Computed values

| Formula | Symmetry | System | expt. | Theory | Remark | Net magnetic moment [μB/atom] |
|---|---|---|---|---|---|---|
| InSnCrH6 | P-6m2 | - | - | HSE06 hybrid DFT | - | 0.1 |
| MoCrSb4 | Cm | (001) in-plane biaxial strain of -1.2% | - | r2SCAN meta-GGA | - | 0.0 |
| TlMnF6 | R-3 | - | - | HSE06 hybrid DFT | - | 0.5 |
| Ca4Co3Ir3Pb2 | R-3m | +3% biaxial strain in the (0001) plane | - | vdW-DF | - | 0.3 |
| L10 PtFe | P4/mmm | +1.6% biaxial strain parallel to (001), zero out-of-plane strain | unstrained PtFe (P4/mmm): net moment = 1.7 μB/atom | optB88-vdW | not the ground state | 0.0 |
| FeCo2Ni9 | P4/mmm | at 4 GPa | - | MS-B86bl | - | 1.1 |
| Zn3FeS4 | I-42m | - | - | r2SCAN meta-GGA | - | 0.5 |
| CrRuIrGa | R3m | -1% [1-100] uniaxial strain | - | HSE06 hybrid DFT | - | 0.0 |